Computed values

Al2B2AsBi3 (C2, monoclinic) was studied in PBEsol, where its arithmetic mean of the Voigt and Reuss shear moduli equals 39.38 GPa, its aggregate Young's modulus Y (VRH) equals 98.54 GPa, its Voigt-Reuss-Hill Poisson ratio ν_VRH equals 0.251, its speed of sound (longitudinal, polycrystalline) equals 4.145 km/s, its transverse elastic wave velocity in the polycrystal equals 2.390 km/s and its elastic Debye temperature θ_D equals 276.2 K.

Within rVV10, Si3Te4 (R-3m, rhombohedral) is found to have a calculated electronic band gap of 0.00 eV.

Within HISS, TaFeCoSi (F-43m) is found to have a cell volume per atom of 12.3 Å³/atom.

PdNi (Pm-3m, cubic) was studied in HSE06, where its D(E) averaged from about 0.2 eV below to about 0.2 eV above E_F equals 0.616 states/eV per atom, its DOS spin polarization near E_F equals -78.46 % and its maximum spin magnetic moment on a single atom equals 1.160 μB.

Hg2Zn4S5Se (R3m, rhombohedral) (+1% isotropic strain within the (0001) plane) was studied in PBEsol, where its E_strained − E_unstrained equals 1.544 meV per atom and its avg. in-plane stress (+ = tension) equals 1.133 GPa.

Sr2AsCl (R-3m, rhombohedral) (+3% isotropic strain within the (0001) plane) was studied in PBEsol, where its E_strained − E_unstrained equals 10.54 meV per atom and its avg. in-plane stress (+ = tension) equals 1.807 GPa.

Measurements on Pt2Si (I4/mmm) find a volume of 15.49 Å³/atom (diffraction). hexagonal Pt2Si was studied in LDA, where its cell volume per atom equals 14.1 Å³/atom.

Within optB86b-vdW, Ti6PdPt (Pm-3, cubic) is found to have a calculated electronic band gap of 0.00 eV.